Computed values

antifluorite Na2S (at 6 GPa) was studied in PBE+D3(BJ), where its calculated smallest valence-to-conduction band gap at the same k-point equals 3.164 eV.
Within GFN1-xTB (tight binding), ordered Ge0.75Si0.25 (P-4m2) is found to have a calculated smallest valence-to-conduction band gap at the same k-point of 0.271 eV.
ZnO (F-43m) (-2.4% uniaxial strain along [110]) was studied in GW (G0W0 from PBE), where its calculated smallest valence-to-conduction band gap at the same k-point equals 1.767 eV. In experiments on unstrained ZnO (zinc blende, F-43m), the band gap is 3.27 eV.
Within HSE06@PBE, cubic antiperovskite Sr3NBi is found to have a calculated smallest valence-to-conduction band gap at the same k-point of 1.118 eV. When it is measured, the optical gap is 0.89 eV (at an unstated temperature, by diffuse reflectance, on a powder).
Within GLLB-SC, In2AlN3 (P-3m1) (+2.4% uniaxial strain along [0001]) is found to have a calculated smallest valence-to-conduction band gap at the same k-point of 1.796 eV.
Within r2SCAN, zinc-blende ZnS (-0.8% biaxial strain in the (001) plane) is found to have a calculated smallest valence-to-conduction band gap at the same k-point of 2.720 eV. Experimentally, unstrained ZnS (β, F-43m) has a band gap of 3.66 eV.
RbO (P63/mmc) was studied in GLLB-SC, where its calculated smallest valence-to-conduction band gap at the same k-point equals 5.254 eV.
hexagonal Li3Sb (P63/mmc) was studied in WC, where its calculated smallest valence-to-conduction band gap at the same k-point equals 1.826 eV. Experimentally, Li3Sb (Fm-3m) has a smallest direct gap of 3.1 eV (film, optical).